r²SCAN predicts that Ca2Pt4As2P (I-4m2) has a density ρ of 10.16 g/cm³, a signed distance to the hull of all other phases (positive above) of 34 meV per atom, a cohesive energy of the solid of 4.96 eV atom⁻¹ and a N(EF) of 0.61 per eV per atom.
r2SCAN+rVV10 predicts that the (001) face of In₂Ga₃As₃S₃ (Pmm2, No. 25) has a surface formation energy of 0.8 J/m2.
r²SCAN predicts that the (103) surface of Zr2Si (I4/mcm) has a vacuum work function of 3.6 eV.
DD-r2SCANH with spin-orbit coupling gives ordered SrSe₀.₅S₀.₅ (R3̄m, No. 166) a calculated band gap of 3.9 eV.
r2SCANh gives BaAu₂S₂ (I4₁/amd, No. 141) a calculated minimum direct band gap of 2.50 eV, a calculated Eg^SOC of 2.42 eV, a density ρ of 7.30 g/cm³ and a signed distance to the hull of all other phases (positive above) of -60 meV per atom. Experiment gives it an optical gap of 2.49 eV (at an unstated temperature) and a band gap of 2.49 eV.
r²SCAN gives TiCoRh2 (P4/mmm) (no spin) a density ρ of 9.75 g/cm³, a cohesive energy of the solid of 5.23 eV atom⁻¹ and a N(EF) of 1.627 per eV per atom.
r²SCAN gives Zr2GeTe (P63/mmc) a ΔEf of -0.8 eV atom⁻¹.
RPA, on RPBE's structures predicts that the (0001) face of LaRh₃ (P6₃/mmc, No. 194) has a hydrogen adsorption energy in the random phase approximation of -0.52 eV.